DFT results

Compound  Symmetry  Method  Result  lab value
BaZrO$_{3}$ (barium zirconium oxide)  Imma, orthorhombic  r2SCAN+rVV10  cell volume per atom 15 Å³/atom  BaZrO3 (Pm-3m): volume 14.73 Å³/atom (diffraction)
CdSnGeS$_{4}$  I-4, tetragonal  r2SCAN+rVV10  cell volume per atom 23 Å³/atom  -
NaCaSb (sodium calcium antimonide)  Pnma, orthorhombic  r2SCAN+rVV10  density 3.57 g/cm^3; formation energy ΔE$_{cp}$ relative to the most competing phases -33 meV per atom; cohesive energy per atom 3.01 eV atom⁻¹  -
Th-Pt-In compound ThPtIn  P-62m, hexagonal  GGA-PBEsol  300 K nanowire resistivity for a square cross section 8 nm on a side 48.2 μΩ-cm  -